Computed values

SevenNet-0 (machine-learned potential) run on SnSi5C3Ge3 [No. 8] finished: formation energy = 0.20 eV/atom
DFT (PBE) run on FeCoPtNi [No. 47], +2% uniaxial strain parallel to [010] finished: net magnetic moment μ = 1.39 Bohr magnetons per atom; vs measured: unstrained Fe0.25Co0.25Ni0.25Pt0.25 (alloy, Fm-3m): saturation moment per atom 1.464 μB (magnetization isotherm at 50 K)
DFT (PBE) run on MnZn3 [P-6m2] (remark: not the ground state) finished: calculated density = 7.494 g/cm³, average nearest-neighbor distance ⟨dNN⟩ = 2.645 Å, lattice parameter a = 2.704 Å, lattice constant c = 8.786 Å, smallest separation between any zinc atom and another atom = 2.626 Å
GFN1-xTB (tight binding) run on CoNi4Si10 [No. 166], pressure: 6 GPa finished: cell volume per atom = 13.9 Å³ per atom